| compound | space group | case | theory | remark | result | experiment |
|---|---|---|---|---|---|---|
| TiAl2 | Fm-3m | - | WC | - | average vF 4.053 10⁵ m/s | - |
| ordered Mg0.5Zn0.5O | R3m | - | HSE06@PBE | - | calculated energy band gap 3.45 eV | Mg0.5Zn0.5O (alloy): band gap 4.5 eV (film) |
| Cu4CdMgSn2S8 | P-42m | - | r²SCANh | - | calculated energy band gap 1.14 eV | - |
| SnSeTe | P63mc | - | MACE-MPA-0 (machine-learned potential) | doubtful: it includes the strain energy of another functional's geometry | ΔEf -0.09 eV atom⁻¹ | - |
| ordered InP0.25As0.75 | Amm2 | - | r²SCAN+rVV10 | - | cell volume per atom 27.4 A^3/atom | - |
| Re4SeTe7 | P3m1 | - | rev-vdW-DF2 | - | cell volume per atom 25.3 A^3/atom | - |
| BaPbZr2O6 | Fm-3m | - | MACE-MPA-0+D3(BJ) (machine-learned potential) | - | longitudinal acoustic velocity (polycrystalline average) 6.284 km/s; transverse sound velocity vt of the polycrystalline aggregate 3.471 km/s; elastic Debye temperature θD 467.9 K | - |
| Li6O2ClBr | P4/mmm | -1% biaxial strain in the (001) plane | DFT-r2SCAN | - | strain component in the direction normal to (001) 0.717 % | - |
| TaP | I41md | -4.5% [100] uniaxial strain | DFT-PBEsol | without LO-TO splitting | ω_max(Γ) 414 cm^-1 | unstrained TaP (I41md): highest zone-centre phonon 411 cm⁻¹ (single crystal, Raman at room temperature) |
| TiZrTe4 | P2/m | +1.2% uniaxial strain along [010] | rev-vdW-DF2 | - | a-axis lattice constant 6.554 Å; cell parameter along the b axis 3.884 Å; unit-cell parameter c 6.673 Å; calculated density 6.350 g/cm³; mean distance to the closest neighbouring atom 2.812 Å; shortest bond length from Ti to its first coordination sphere 2.797 Å | TiZrTe4 (P2/m): c = 6.55 Å (X-ray diffraction, on the paper's own axes) |
| rhombohedral KNbO3 | R3m | -1.6% uniaxial strain along [11-20] | HSE06@PBE | - | calculated lowest direct bandgap 4.816 eV | - |
| wurtzite AlN | - | [0001]–[1-100] shear strain: +2.25% | MEAM (force field) | - | strain energy 1.135 meV atom⁻¹; shear stress τ 1.545 GPa | - |
| wurtzite MgSe | - | [0001]–[11-20] shear strain: +1.8% | DFT-PBEsol | - | calculated energy band gap 2.51 eV | unstrained MgSe (zinc blende, F-43m): band gap 4.05 eV (300 K) |
| marcasite-type RuAs2 | Pnnm | +0.8% biaxial strain in the (001) plane | DFT-PBEsol | - | longest center-to-vertex distance in the As coordination polyhedron 2.515 Å; strain component in the direction normal to (001) -0.423 % | - |
| ZrPtS4 | - | two-dimensional (2D) nanosheet, +1% in-plane uniaxial strain perpendicular to the shortest lattice vector | HSE06@PBE | - | conduction band minimum below the vacuum level 4.91 eV | - |
| Li2VCrO4 | C2/m | -3% [001] uniaxial strain | DFT-PBE | - | longest center-to-vertex distance in the O coordination polyhedron 2.136 Å; mean lateral strain ε_lat 0.601 % | - |
| CaLaCo2O6 | Fm-3m | - | DFT-r2SCAN | - | average DOS within approximately ±0.2 eV of the Fermi level 0.810 states/eV per atom; spin polarisation of the electronic states near the Fermi level -81.52 %; maximum spin magnetic moment on a single atom 1.809 μB | - |
| FeO | P42/mmc | - | DFT-r2SCAN | not the ground state | net magnetic moment μ 1.12 μ_B/atom | - |
| HfPdGe | P4/nmm | - | PET-MAD-S 1.6 (machine-learned potential) | - | elastic stiffness coefficient c11 95.15 GPa; elastic stiffness coefficient c12 73.66 GPa; elastic stiffness coefficient c13 107.8 GPa; elastic stiffness coefficient c33 229.9 GPa; elastic stiffness coefficient c44 -61.40 GPa | - |
| Sn4C3Ge | R3m | - | r²SCAN+rVV10 | - | calculated density 6.510 g/cm³; mean distance to the closest neighbouring atom 2.237 Å; a-axis lattice constant 3.710 Å; unit-cell parameter c 37.46 Å; mean radius of the first coordination shell around the tin site 2.232 Å | - |
| Mn2Ni3O8 | C2/m | - | PBE+U | - | net magnetic moment μ 0.77 μ_B/atom | - |
| WCu | P4/mmm | -3% (001) biaxial strain | PET-OMAD-S (machine-learned potential) | without LO-TO splitting | ω_max(Γ) 238 cm^-1 | - |
| C3Si | P-4m2 | +2% biaxial strain in the (001) plane | GW (G0W0@PBE) | - | calculated energy band gap 2.48 eV | - |
| Mn3FeNi4 | P4/mmm | +2% biaxial strain in the (001) plane | DFT-PBEsol | - | cell volume per atom 11.7 A^3/atom | - |